formula & symmetry & case & theory & remark & result & observed \\
\hline
ScCuAl4Ge2 & R-3m, rhombohedral & - & DFT (r2SCAN) & - & mean atomic volume 17.8 Å³ per atom & - \\
La4FeCuCo2Ge8 & Cm, monoclinic & biaxial ε_∥ = -3%, (001) plane & PET-OMAD-S (machine-learned potential) & - & E_strained − E_unstrained 13.91 meV atom⁻¹; mean biaxial stress (tension positive) -4.029 GPa & - \\
Ag3GeS4 & Pmn21 & -1% uniaxial strain along [001] & DFT (r2SCAN) & - & reflectivity at 589 nm 12.94 %; index of refraction at 589 nm 2.107; Im(ñ) at 589 nm 0.168; index of refraction at 193 nm 2.259; Im(ñ) at 193 nm 1.348 & - \\
Mg2TiPb & P4/mmm & on the lattice of Mg2TiHg & SG4 & - & Debye characteristic temperature from elastic data 354.2 K & - \\
Cu3GeS4 & Pmn21, orthorhombic & - & MACE-MPA-0 (machine-learned potential) & - & mean atomic volume 18.5 Å³ per atom & Cu3GeS4 (C2/c): volume = 28.57 Å³/atom (296 K, diffraction) \\
Se2S & P1, triclinic & -3.6% biaxial strain parallel to (001), zero out-of-plane strain & DFT (LDA) & - & computed E_gap 1.16 eV & - \\
Pb2ZnMoO6 & I4/m, tetragonal & - & MACE-MPA-0 (machine-learned potential) & without LO-TO splitting & highest optical phonon frequency at Γ 739 1/cm & - \\
VTaCS2 & P3m1, trigonal & - & r2SCAN+D3(BJ) & - & mean atomic volume 14.7 Å³ per atom & - \\
trirutile Ta2VO6 & - & biaxial ε_∥ = +3%, (001) plane & DFT (r2SCAN) & not the ground state & largest local spin magnetic moment μ_spin 2.464 μ_B; median of the energy distribution of optical transitions 5.171 eV; E_strained − E_unstrained 22.13 meV atom⁻¹; mean biaxial stress (tension positive) 10.19 GPa & - \\
RaMnSeO6 & P312 & at 6 GPa & BEEF-vdW & - & net magnetization 0.33 μ_B/atom & - \\
HfZrSeO5 & Pm, monoclinic & - & MVS & doubtful & direction-averaged hole mass m_h (harmonic mean) 0.695 m_0 & - \\
Si3P4 & P-43m, cubic & in the unit cell of Si3As4 & DFT-PBEsol & - & Voigt–Reuss–Hill shear modulus 41.63 GPa; Hill-averaged Young's modulus 93.09 GPa; second-order elastic constant C11 83.97 GPa; second-order elastic constant C12 18.94 GPa; second-order elastic constant C44 49.11 GPa & - \\
WIr2Co & Ama2, orthorhombic & - & HSEsol+SOC & - & mean atomic volume 13.1 Å³ per atom & - \\
BiInO3 & Pna21, orthorhombic & biaxial ε_∥ = +1.5%, (100) plane & DFT-PBEsol & - & median of the energy distribution of optical transitions 5.629 eV; E_strained − E_unstrained 1.932 meV atom⁻¹; mean biaxial stress (tension positive) 1.690 GPa & - \\
AlB2-type CrB2 & P6/mmm, hexagonal & +3% biaxial strain parallel to (0001), zero out-of-plane strain & BEEF-vdW & - & computed E_gap 0.00 eV & unstrained CrB2 (P6/mmm): band gap = 0 eV (a metal, no gap) \\
Ta2Ge & I4/mcm, tetragonal & - & DFT (LDA) & doubtful: it includes the strain energy of another functional's geometry & formation enthalpy -0.30 eV per atom & - \\
RbTiSe2 & C2/c & - & vdW-DF-C09 & - & largest local spin magnetic moment μ_spin 0.954 μ_B & - \\
Au & P6/mmm, hexagonal & - & DFT-PBEsol & - & density of states within about 0.2 eV of the Fermi energy 0.268 states/eV per atom; Fermi-surface average of v_F 14.42 10⁵ m/s & - \\
YFeB & P4/nmm, tetragonal & biaxial ε_∥ = +2%, (001) plane & r2SCAN+rVV10 & doubtful: it relaxed to a cell whose proportions differ from the given one's by over 8% & density of states within about 0.2 eV of the Fermi energy 0.607 states/eV per atom; degree of spin polarisation around E_F -28.21 %; largest local spin magnetic moment μ_spin 1.758 μ_B; E_strained − E_unstrained 7.644 meV atom⁻¹; mean biaxial stress (tension positive) 4.108 GPa & - \\
C4H4N8O2 & P21/c, monoclinic & uniaxial ε_[001] = +2.4%, ε_⊥ = 0 & rVV10 & - & direction-averaged hole mass m_h (harmonic mean) 3.439 m_0 & - \\
Cs2NpCl6 & Fm-3m, cubic & - & DFT (r2SCAN) & doubtful & v_L (polycrystal) 2.173 km/s; polycrystalline transverse sound velocity 1.192 km/s; Debye characteristic temperature from elastic data 122.1 K & - \\
FePt3 & I4/mmm, tetragonal & biaxial ε_∥ = +1.5%, (001) plane & hybrid DFT (HSE06) & doubtful & E_strained − E_unstrained 5.517 meV atom⁻¹; mean biaxial stress (tension positive) 3.933 GPa & - \\
TeS & P63/mmc, hexagonal & - & hybrid DFT (HSE06) & - & computed E_gap 0.00 eV & - \\
WS2 & - & sheet, -0.5% biaxial strain in its plane & WC & - & E_strained − E_unstrained 0.813 meV atom⁻¹; mean in-plane 2D stress (positive = tensile) -0.940 N/m & - \\
C10H8I2N2Pt & C2/c, monoclinic & external pressure of 0.5 GPa & HSE06+D3 & - & computed lowest direct band-gap energy E_dir 2.557 eV & - \\
TiMn4Al & F-43m & -4.5% biaxial strain in the (111) plane & SG4 & - & mean atomic volume 11.4 Å³ per atom & - \\
CaInAsSe & R3m, rhombohedral & - & hybrid DFT (HSE06) & - & computed lowest direct band-gap energy E_dir 1.036 eV & - \\
AgInSe2 & Ama2, orthorhombic & - & DFT (LDA) & doubtful: it includes the strain energy of another functional's geometry & formation enthalpy -0.28 eV per atom & AgInSe2 (I-42d): formation enthalpy = -241.8 kJ/mol \\
Li2AgAuAs4 & P1, triclinic & - & hybrid DFT (HSE06) & - & computed lowest direct band-gap energy E_dir 0.806 eV & - \\
L21 Co2FeSi & - & - & hybrid DFT (HSE06) & - & second-order elastic constant C44 157.8 GPa; largest local spin magnetic moment μ_spin 3.312 μ_B; Poisson's ratio ν_H in the Hill approximation 0.256; v_L (polycrystal) 7.163 km/s; polycrystalline transverse sound velocity 4.103 km/s; Debye characteristic temperature from elastic data 609.0 K & ordered moment = 2.6 μB (L2_1 full Heusler, for Fe, 300 K, XMCD at L2) \\
MgLa2SnO6 & R-3, rhombohedral & - & mBEEF & - & mean atomic volume 13.0 Å³ per atom & - \\
MoCo5Pt6 & Immm, orthorhombic & - & DFT (r2SCAN) & doubtful: it includes the strain energy of another functional's geometry & formation enthalpy -0.16 eV per atom & - \\